DFT results

Calculations on TiFe<sub>2</sub> (No. 139) with DFT-r2SCAN yield an enthalpy of formation of -0.12 eV/atom. Experiment gives TiFe2 (P63/mmc) a formation enthalpy of -0.2819 eV/atom (298 K, solution calorimetry in liquid Al).